{"compound": "tetragonal Rb2TaSI5", "space_group": "No. 107", "method": "HSE06", "remark": "without LO-TO splitting", "highest optical phonon frequency at Γ [cm⁻¹]": 497}
{"compound": "tetragonal CaTaNO2", "space_group": "No. 140", "method": "r²SCAN+D3(BJ)", "computed band gap Eg [eV]": 1.54, "observed": "CaTaNO2 (orthorhombic perovskite, Pnma): band gap 2.47 eV (powder, UV-vis diffuse reflectance)"}
{"compound": "trigonal Ga6P2AsSb3", "space_group": "No. 156", "method": "GAM", "remark": "without LO-TO splitting", "highest optical phonon frequency at Γ [cm⁻¹]": 344}
{"compound": "monoclinic Mg2La2Ag3AuIn2", "space_group": "No. 5", "method": "r²SCAN", "average of the 8 shortest interatomic distances from the In site [Å]": 2.944}
{"compound": "monoclinic Ba2Zn3CdO6", "space_group": "No. 5", "method": "PBEsol", "electron effective mass [m_e]": 0.28}
{"compound": "tetragonal Co2ZrGe2", "space_group": "No. 139", "method": "PBEsol", "cell volume per atom [Å^3/atom]": 14.2}
{"compound": "monoclinic Fr2Tl2I3Br", "space_group": "No. 6", "method": "r²SCAN", "computed band gap Eg [eV]": 3.31}
{"compound": "monoclinic Sr2ZrPbO6", "space_group": "No. 14", "method": "r²SCAN", "average high-frequency dielectric constant": 4.577, "orientationally averaged refractive index in the long-wavelength limit": 2.139}
{"compound": "tetragonal CaMg3Au4", "space_group": "No. 123", "method": "PET-MAD-S 1.6 (machine-learned potential)", "cell volume per atom [Å^3/atom]": 19.2}
{"compound": "tetragonal Ga2AsSb", "space_group": "No. 115", "system": "+2.25% biaxial strain in the (001) plane", "method": "HSE06", "computed band gap Eg [eV]": 0.58, "observed": "unstrained GaAs0.5Sb0.5 (alloy, F-43m): band gap 0.81 eV"}
{"compound": "tetragonal MgGa2Se4", "space_group": "No. 111", "method": "PBEsol+D3", "softest optical mode frequency at q = 0 (negative if unstable) [cm⁻¹]": 73.16}
{"compound": "ScCu4Ga", "space_group": "Cmmm", "system": "on the lattice of YCu4Ga", "method": "r²SCAN+SOC", "N(E) within ~0.2 eV of EF [states/eV per atom]": 0.502}
{"compound": "orthorhombic La3SnO", "space_group": "No. 44", "method": "PBEsol", "ρ(300 K) [μΩ-cm]": 114.7}
{"compound": "rhombohedral In3Al5P6Bi2", "space_group": "No. 160", "method": "PET-MAD-S 1.6 (machine-learned potential)", "elastic stiffness coefficient c44 [GPa]": 25.36, "ν_VRH": 0.304, "speed of sound (longitudinal, polycrystalline) [km s⁻¹]": 4.751, "transverse wave speed cT in a polycrystalline solid [km s⁻¹]": 2.523, "ΘD (elastic) [K]": 287.3}
{"compound": "tetragonal SrRhGa", "space_group": "No. 129", "method": "MACE-MPA-0 (machine-learned potential)", "bulk elastic modulus [GPa]": 30}
{"compound": "HfFe5", "space_group": "F-43m", "system": "at 5 GPa", "method": "optPBE-vdW", "computed band gap Eg [eV]": 0.00}
{"compound": "monoclinic Li2HgSiS2Se2", "space_group": "No. 5", "method": "r²SCAN", "cell volume per atom [Å^3/atom]": 22.2}
{"compound": "tetragonal MnSiAl", "space_group": "No. 131", "method": "PBEsol+SOC", "magnetic moment [μB per atom]": 0.32}
{"compound": "SrTiF5", "space_group": "C2/c", "system": "at 4.5 GPa", "method": "PBEsol", "remark": "without LO-TO splitting", "highest optical phonon frequency at Γ [cm⁻¹]": 587}
{"compound": "Heusler FeCo2Ge", "space_group": "No. 225", "method": "r²SCAN+rVV10", "computed band gap Eg [eV]": 0.00}
{"compound": "rhombohedral Mg2Hg2S3Se", "space_group": "No. 160", "system": "-1% biaxial strain in the (11-20) plane", "method": "HSE06", "computed lowest direct bandgap [eV]": 1.111, "ΔE vs. the undeformed cell [meV atom⁻¹]": 1.374, "direction-averaged in-plane stress σip (positive for tension) [GPa]": -0.873}
{"compound": "monoclinic Hf3N4", "space_group": "No. 12", "method": "r²SCAN", "cell volume per atom [Å^3/atom]": 13.1, "observed": "Hf3N4 (I-43d): volume 10.75 Å³/atom (diffraction)"}
{"compound": "monoclinic Ca2MgS3", "space_group": "No. 9", "method": "MACE-MPA-0 (machine-learned potential)", "cell volume per atom [Å^3/atom]": 28.5}
{"compound": "tetragonal La2CuGaAl6", "space_group": "No. 99", "method": "HSE06", "remark": "doubtful", "N(E) within ~0.2 eV of EF [states/eV per atom]": 0.308}